trigonal Cu₂Pt [P3̄m1, #164]
functional: PBEsol
incompressibility: 207 GPa

cubic SnTiF₆ [Fm3̄m, #225]
functional: SevenNet-0 (machine-learned potential)
minimum optical phonon frequency ω_min at the Γ point (imaginary modes negative): -47.65 1/cm

cubic Ta₇Ir [Pm3̄, #200]
functional: SevenNet-0 (machine-learned potential)
formation enthalpy: -0.24 eV/atom

monoclinic Mg₂TaN₃ [C2/c, #15], under uniaxial strain of +1.5% in the [010] direction, other dimensions fixed
functional: PBEsol
electron effective mass: 0.58 m₀

rhombohedral K₅CuBi₂ [R3̄m, #166]
functional: PBEsol
electron effective mass: 0.13 m₀

tetragonal MnCo₂Pd₉ [P4/mmm, #123]
functional: HSE06
magnetization M: 1.00 μ_B/atom

tetragonal WPd₄ [I4/m, #87]
functional: r2SCAN
volume per atom: 14.9 Å^3/atom

cubic FeIr₃ [Pm3̄m, #221], uniaxially strained by -1.6% along [001]
functional: PBEsol
average DOS within approximately ±0.4 eV of the Fermi level: 1.101 states/eV per atom
largest local magnetic moment (spin contribution): 2.232 Bohr magnetons
MCA energy (positive for easy-axis anisotropy): -1.310 meV/atom
MAE per unit volume (positive for easy-axis anisotropy): -15.77 MJ/m³
atomic orbital magnetic moment (most magnetic element): 0.098 Bohr magnetons
total energy per atom referenced to zero strain: 4.256 meV/atom

monoclinic C₇H₈N₄S [P2₁, #4]
functional: GW (G0W0 from r2SCAN)
computed minimum vertical band gap: 5.145 eV

orthorhombic MnPdPtNi [Pmmm, #47]
functional: AM05
average DOS within approximately ±0.2 eV of the Fermi level: 0.985 states/eV per atom
mean magnitude of the group velocity on the Fermi surface: 3.021 10⁵ m/s
degree of spin polarisation around E_F: 9.24 %
largest local magnetic moment (spin contribution): 3.462 Bohr magnetons

monoclinic C₁₀H₂Cl₂O₂S₂ [P2₁/c, #14]
functional: rVV10
computed band gap E_g: 0.70 eV

tetragonal Cs₂Na₂Mg₄Sb₃As [I4mm, #107]
functional: PBEsol
stiffness matrix element C13: 11.32 GPa
stiffness matrix element C33: 20.24 GPa
stiffness matrix element C44: 3.94 GPa
ν_H: 0.290
longitudinal wave velocity of the polycrystalline aggregate: 2.890 km/s
aggregate shear-wave velocity V_S: 1.572 km/s

Ca2ZrTiO6 [P4/mmm]
functional: r2SCAN
theoretical density: 4.097 g/cm³
average distance from each atom to its closest neighbor: 2.113 angstrom
a: 4.009 angstrom
c lattice constant: 7.951 angstrom
mean bond length between the Ca site and its 12 nearest neighbours: 2.828 angstrom

rhombohedral TiW₂Mo₃Co₇ [R3m, #160]
functional: PBEsol
volume per atom: 12.3 Å^3/atom

monoclinic Fe₂Co₂Cu₅Au₃ [Cm, #8], -1.5% equibiaxial strain in (001)
functional: PBEsol
first-shell Co bond distance (max.): 2.886 angstrom
out-of-plane strain normal to (001): 1.981 %

Sr2Hf2ZrO8 [C2/m], on the lattice of Ba2Hf2ZrO8
functional: evGW0@PBEsol
computed minimum vertical band gap: 6.294 eV

Mg2CdHgSeTe3 [Pm]
functional: HSE06
electron effective mass: 0.14 m₀

monoclinic LaAuSe₂ [Pc, #7]
functional: HSE06
computed band gap E_g: 2.48 eV

In3AlAs2Sb2 [P-4m2]
functional: r2SCAN
volume per atom: 30.0 Å^3/atom

triclinic Ba₈Sn₃GeP₈ [P1, #1]
functional: PBEsol
volume per atom: 30.3 Å^3/atom

Sn2Cr3Se8 [C2/m]
functional: HSE06
magnetization M: 0.67 μ_B/atom

monoclinic Zn₂Si₂P₃Bi [C2, #5]
functional: PBEsol
minimum optical phonon frequency ω_min at the Γ point (imaginary modes negative): 68.67 1/cm

orthorhombic Hf₄Ru₃Co [Pmmm, #47], +1% biaxial (001) strain at constant perpendicular cell length
functional: PBEsol
average DOS within approximately ±0.2 eV of the Fermi level: 0.534 states/eV per atom
degree of spin polarisation around E_F: 26.18 %
largest local magnetic moment (spin contribution): 0.625 Bohr magnetons
total energy per atom referenced to zero strain: 4.280 meV/atom
avg. in-plane stress (+ = tension): 4.431 GPa

tetragonal UCu₂Si₂ [P4/nmm, #129]
functional: PBEsol+SOC
magnetization M: 0.36 μ_B/atom
experiment: UCu2Si2 (I4/mmm): net moment = 0.35 μB/atom (at 2 K, by magnetisation measurements, on a single crystal)

rhombohedral Pb₅Mg₂Se₂Te₅ [R3m, #160]
functional: r2SCAN
theoretical density: 7.246 g/cm³
average distance from each atom to its closest neighbor: 3.081 angstrom
a: 4.416 angstrom
c lattice constant: 76.56 angstrom
mean bond length between the Mg site and its 6 nearest neighbours: 2.988 angstrom

monoclinic InTaP₂O₈ [C2/m, #12]
functional: mBJ
computed band gap E_g: 2.90 eV

rhombohedral ScTi₂CrO₆ [R3, #146]
functional: r2SCAN
remark: doubtful
magnetization M: 0.10 μ_B/atom

orthorhombic Ti₂Si [Cmcm, #63]
functional: r2SCAN
theoretical density: 4.470 g/cm³
average distance from each atom to its closest neighbor: 2.673 angstrom
a: 3.385 angstrom
unit-cell edge length b: 13.27 angstrom
c lattice constant: 4.096 angstrom
mean bond length between the Si site and its 12 nearest neighbours: 2.841 angstrom

tetragonal CaSc₂Ni [P4/mmm, #123]
functional: BEEF-vdW
average DOS within approximately ±0.2 eV of the Fermi level: 1.190 states/eV per atom
mean magnitude of the group velocity on the Fermi surface: 2.800 10⁵ m/s

trigonal Zr₂PtS₆ [P3̄m1, #164]
functional: revTPSS
electron effective mass: 0.60 m₀

Hg4Ag5 [I4/mmm]
functional: PBEsol
computed band gap E_g: 0.00 eV

rhombohedral BiY₂FeO₆ [R3, #146]
functional: PBEsol
remark: not the ground state
harmonic mean of the directional hole effective masses: 1.761 m₀
Hill-averaged shear modulus G_H: 47.06 GPa
Young's modulus (Voigt–Reuss–Hill average): 126.8 GPa
stiffness matrix element C11: 243.8 GPa
stiffness matrix element C12: 138.3 GPa
stiffness matrix element C13: 102.8 GPa